{"formula": "cubic BAs", "sg": "F-43m", "xc": "r2SCAN+D3(BJ)-ATM", "highest Γ-point phonon frequency of the simulation cell [cm-1]": 703.3}
{"formula": "ordered Sc0.5In0.5N", "sg": "No. 160", "xc": "rSCAN", "remark": "doubtful: it includes the strain energy of another functional's geometry", "formation energy from the elements [eV per atom]": -1.0}
{"formula": "ordered Ta0.75Nb0.25CoSi", "sg": "No. 215", "xc": "r²SCAN", "cell volume per atom [Å^3/atom]": 15}
{"formula": "TaNb2C2", "sg": "No. 71", "case": "fixed ZrNb2C2 cell", "xc": "HSE06", "calculated bandgap [eV]": 0.0}
{"formula": "ordered GaTe0.75Se0.25", "sg": "No. 6", "xc": "HSE06+D3(BJ)", "cell volume per atom [Å^3/atom]": 27}
{"formula": "Li4BaAs2", "sg": "No. 166", "xc": "SevenNet-0+D3(BJ) (machine-learned potential)", "cell volume per atom [Å^3/atom]": 20}
{"formula": "Pb3CaTe4", "sg": "No. 65", "xc": "PBEsol", "bulk modulus K [GPa]": 44}
{"formula": "Sc4SnO8", "sg": "C2/m", "xc": "r2SCAN+D3(BJ)", "remark": "doubtful", "m_h* (harmonic average over directions) [m_0]": 4.240}
{"formula": "Co2AlNi2", "sg": "C2/m", "xc": "PBEsol+DMFT", "largest lasting magnetic moment of any d shell in the paramagnetic regime [μ_B]": 0.680, "max. instantaneous d moment [μ_B]": 1.538, "mass enhancement factor": 1.985}
{"formula": "Rb2TlPO4", "sg": "No. 121", "xc": "r²SCAN", "remark": "doubtful", "m_h* (harmonic average over directions) [m_0]": 3.204}
{"formula": "ordered SrCaMgAs0.5P1.5", "sg": "No. 8", "xc": "SOGGA", "cell volume per atom [Å^3/atom]": 24}
{"formula": "LuAuO2", "sg": "No. 194", "xc": "PBEsol+U+D3", "cell volume per atom [Å^3/atom]": 15}
{"formula": "TaZnGaMg", "sg": "No. 119", "case": "fixed TaZnGaAl cell", "xc": "PBEsol+SOC", "DOS within ~0.2 eV of E_F [states/eV per atom]": 0.725, "mean carrier speed at the Fermi energy [10⁵ m/s]": 3.466}
{"formula": "ordered PbGeS1.5Se0.5", "sg": "No. 166", "case": "fixed Pb2Sn2S3Se cell", "xc": "r²SCAN", "mean nearest-neighbour (NN) spacing [Å]": 2.944, "⟨d⟩ from the Ge site to its 6 NNs [Å]": 2.903}
{"formula": "FeNi2Te4", "sg": "No. 12", "case": "biaxially strained by +3% in the (001) plane, cell otherwise fixed", "xc": "r2SCAN+rVV10", "DOS within ~0.2 eV of E_F [states/eV per atom]": 0.648, "spin polarization near the Fermi level [%]": -24.67, "highest spin magnetic moment among all atomic sites [μ_B]": 2.852, "E_strain [meV/atom]": -45.40, "mean in-plane stress (negative in compression) [GPa]": 0.234}
{"formula": "LaPtPdIn", "sg": "No. 160", "xc": "PET-OMat-S (machine-learned potential)", "shear modulus (VRH average) [GPa]": 30.10, "E_Hill [GPa]": 80.69, "c11 [GPa]": 145.1, "c12 [GPa]": 79.15, "c13 [GPa]": 57.02, "c33 [GPa]": 102.6}
{"formula": "antifluorite sodium monoxide", "xc": "PBEsol", "bulk modulus K [GPa]": 49, "experimental value": "bulk modulus = 55.6 GPa (synchrotron powder X-ray diffraction in a diamond anvil cell)"}
{"formula": "MgIn3", "sg": "Pm-3m", "xc": "r²SCAN", "λ": 0.573, "average distance an electron travels between collisions at 300 K [nm]": 12.29}
{"formula": "CdAg", "sg": "No. 141", "xc": "HSE06", "cell volume per atom [Å^3/atom]": 19, "experimental value": "CdAg (Pm-3m): volume = 18.46 Å³/atom (diffraction)"}
{"formula": "B5N3PAs", "sg": "Imm2", "xc": "revTPSS", "remark": "doubtful: it includes the strain energy of another functional's geometry", "formation energy from the elements [eV per atom]": -0.3}
{"formula": "tetrataenite (NiFe)", "case": "under +3.6% shear between [001] and [100]", "xc": "MACE-MPA-0 (machine-learned potential)", "softest optical mode frequency at q = 0 (negative if unstable) [cm-1]": 163.8}
{"formula": "chalcopyrite CuBSe2", "sg": "No. 122", "case": "uniaxially strained by +3% along [110], zero transverse strain", "xc": "HSE06", "calculated bandgap [eV]": 2.4}
{"formula": "Rb2CaMgBi2", "sg": "No. 115", "xc": "PBEsol", "cell volume per atom [Å^3/atom]": 38}
{"formula": "AgCo7", "sg": "No. 123", "xc": "PBEsol", "bulk modulus K [GPa]": 209}
{"formula": "TaTiVCu", "sg": "No. 40", "xc": "HSE03", "DOS within ~0.4 eV of E_F [states/eV per atom]": 0.754, "highest Γ-point phonon frequency of the simulation cell [cm-1]": 350.5}
{"formula": "Co2FeGa", "sg": "No. 123", "xc": "r²SCAN", "magnetization M [μ_B/atom]": 1.3, "experimental value": "Co2FeGa (Fm-3m): saturation moment per atom = 1.29 μB (at 4.2 or 5 K)"}
{"formula": "ordered In0.4Ga0.2Al0.4As", "sg": "No. 119", "xc": "PET-OMAD-S (machine-learned potential)", "remark": "without LO-TO splitting", "highest-frequency Γ mode without LO–TO splitting [cm-1]": 361}
{"formula": "V3Mo2", "sg": "No. 166", "xc": "LDA", "DOS within ~0.2 eV of E_F [states/eV per atom]": 0.786}
{"formula": "Mg2ZnCd3Se2Te4", "sg": "C2", "xc": "PBEsol", "CBM effective mass [m_0]": 0.10}
{"formula": "CuNiGaAl", "sg": "No. 99", "xc": "HSE06", "softest optical mode frequency at q = 0 (negative if unstable) [cm-1]": 127.4}
{"formula": "delta-tungsten monocarbide", "case": "+1.6% uniaxial strain parallel to [0001]", "xc": "SevenNet-0 (machine-learned potential)", "E_strain [meV/atom]": 5.280, "σ_uniaxial (tensile > 0) [GPa]": 10.18}
{"formula": "SnFe3Ge2", "sg": "P6/mmm", "xc": "BEEF-vdW", "magnetization M [μ_B/atom]": 0.8}